Q: What does r2SCAN meta-GGA give for CsLaRu4As4 [P4/mmm]?
A: The theoretical band-gap energy is 0.00 eV.

Q: What does r2SCANh give for CaMgAuI5 (calcium magnesium gold iodide) [C2/m]?
A: The theoretical band-gap energy is 3.75 eV.

Q: What does r2SCAN meta-GGA give for Ce6Pd16Al7 [I4mm]?
A: The theoretical band-gap energy is 0.00 eV.

Q: What does r2SCAN+U give for copper(II) metasilicate [P2/m]?
A: The theoretical band-gap energy is 1.98 eV.
Experiment gives CuSiO3 (dehydrated dioptase, R-3) a band gap of 3.52 eV (powder, 300 K, UV-VIS reflectance).

Task: estimate the DD-RSH-CAM result for Li6Ca3MgP2N8 [Pm].
Answer: theoretical band-gap energy 4.09 eV

Q: What does HSE06 hybrid DFT give for ordered CuIn0.4Al0.6O2 [Cmcm]?
A: The theoretical band-gap energy is 2.63 eV.

Q: What does HSE06 hybrid DFT give for Na3InO3 (sodium indium oxide) [P-1]?
A: The theoretical band-gap energy is 2.98 eV.

Q: What does r2SCAN+rVV10 give for LiScS2 [Pmmn]?
A: The theoretical band-gap energy is 1.83 eV.

Task: estimate the HSE06 hybrid DFT result for Li4Mg24Zn8Hf3O40 [P1].
Answer: theoretical band-gap energy 5.39 eV

Task: estimate the DFT (PBEsol) result for Sc2Mg2Zr2Nb4CuAl9 [R-3m].
Answer: theoretical band-gap energy 0.00 eV

Task: estimate the HSE06 hybrid DFT result for ZrNiGe (zirconium nickel germanide) [Pnma].
Answer: theoretical band-gap energy 0.00 eV

Task: estimate the r2SCANh result for ordered K1.5Li0.5Mo3Se4 [P-1].
Answer: theoretical band-gap energy 1.46 eV

Q: What does DD-r2SCANH with spin-orbit coupling give for Be3TeSe2 [Imm2]?
A: The theoretical band-gap energy is 3.09 eV.

Task: estimate the HSE06 hybrid DFT result for 6H-aluminium nitride.
Answer: theoretical band-gap energy 5.07 eV
When AlN (wurtzite, P63mc) is measured, the band gap is 6.23 eV (direct).

Q: What does HSE06 hybrid DFT give for PrClF2 [Pnma] (remark: 4f levels left out)?
A: The theoretical band-gap energy is 6.42 eV.

Q: What does r2SCANh give for Bi12In19IrO48 (bismuth indium iridium oxide) [P-1]?
A: The theoretical band-gap energy is 2.22 eV.